Q: What does PET-OMAD-S (machine-learned potential) give for WSnTeSe3 (space group C2/m)?
A: The elastic Debye temperature is 162.3 K.

Task: estimate the LDA result for the ordered Ge0.4Si0.6(001) surface (space group C2/m) (10.6 Å slab, dangling bonds saturated with H) (remark: doubtful: it includes the strain energy of another functional's geometry).
Answer: surface energy relative to the bulk and H2 molecules 0.090 J/m²

Task: estimate the HSEsol result for a (100)-oriented slab of Ba2SnPbO6 (thickness ≈ 9 Å, Se substituted for the outermost O).
Answer: calculated band gap 0.6 eV

Q: What does GGA-PBE give for Li7Sn2 (space group Cmmm)?
A: The energy of formation is -0.4 eV/atom.
As measured, it has a formation enthalpy of -366 kJ/mol (taking Li₁₃Sn₅'s enthalpy from a CALPHAD assessment, at 298 K, from hydrogen sorption equilibria).

Q: What does GGA-PBE give for ordered Sc0.8In0.2N (space group I4/mmm) (remark: doubtful: the gap is so narrow that the bands may be inverted)?
A: The mean electron mass is 0.25 m_e.

Task: estimate the r2SCAN+D3(BJ) result for germanium incorporated on the aluminum sublattice (GeAl) (4-fold site) in PtCuAl4 (space group R-3m) (1/16 substitution).
Answer: substitution energy 0.6 eV

Task: estimate the HSE06@PBE result for the zincblende CdSe(110) surface (10.9 Å slab).
Answer: electron affinity 4.3 eV
In experiments on CdSe (P63mc), the electron affinity is 4.95 eV (approximate value).

Task: estimate the TPSS result for Sr2CaMgC4O12 (space group Pm) (remark: doubtful).
Answer: hole mass (harmonic mean over directions) 2.863 m_e

Task: estimate the MACE-MPA-0+D3(BJ) (machine-learned potential) result for the neutral oxygen vacancy (VO) (next to 3 Si) in ordered Sn0.25Si0.75O2 (space group Cmmm) (24-atom supercell, referenced to the pure elements).
Answer: defect formation energy 6.9 eV

Task: estimate the GGA-PBE result for the (11-20) surface of SrCeO3 (space group P3m1) (3.8 Å film) (remark: doubtful: it includes the strain energy of another functional's geometry).
Answer: surface energy 0.7 J/m2

Q: What does GGA-PBEsol give for the TaSb2(001) surface (space group C2/m) (14.3 Å slab)?
A: The mean distance to the nearest neighbour is 2.819 Å, the distance between the film's outermost nuclei is 12.64 Å and the shortest distance between two atoms is 2.783 Å.

Task: estimate the GGA-PBE result for body-centered cubic Nb.
Answer: volume 18 Å³/atom
Experiment gives it a volume of 18.56 Å³/atom (diffraction).

Q: What does PBE+rVV10L give for a nanosheet of SbOBr (space group P4/nmm) (1 ML)?
A: The ionization energy is 6.7 eV.

Q: What does HSE06@PBE give for the LiBeP(100) surface (space group P4/nmm) (7.2 Å slab)?
A: The electron affinity is 2.5 eV.

Task: estimate the GGA-PBEsol result for FeCoNi2 (space group Cm).
Answer: calculated band gap 0.0 eV

Task: estimate the r²SCAN result for RuSe2 (space group Pa-3).
Answer: lattice constant a 5.971 Å
Experimentally, it has a = 5.934 Å (pyrite).